Within PBE, LaPb3 (Pm-3m) is found to have an average DOS within approximately ±0.2 eV of the Fermi level of 0.641 states/eV per atom, a Voigt–Reuss–Hill shear modulus of 17.28 GPa, a polycrystalline Young's modulus (Hill) of 46.13 GPa, a c11 of 60.49 GPa, a c12 of 39.45 GPa and a c44 of 24.12 GPa.
Within rigid-ion Morse (force field), cubic perovskite BaTiO₃ (-2% strain applied along the [001] axis) is found to have a strain energy per atom of 2.255 meV per atom and a uniaxial normal stress (compression negative) of -2.868 GPa.
When MgBe2N2 (P-3m1) is measured, a = 2.955, c = 5.088 Å (diffraction). Within LDA, MgBe2N2 (P-3m1) is found to have a theoretical density of 3.170 g/cc, a nearest-neighbor distance averaged over all atoms of 1.834 Å, a length of lattice vector a of 2.913 Å, a length of lattice vector c of 5.015 Å and a mean distance between the nitrogen site and the 4 closest atoms of 1.751 Å.
KMgNdHg (F4̄3m, cubic) was studied in PET-OMat-S (machine-learned potential), where its frequency of the lowest Γ-point optical mode (negative values denote imaginary frequencies) equals 49.79 1/cm.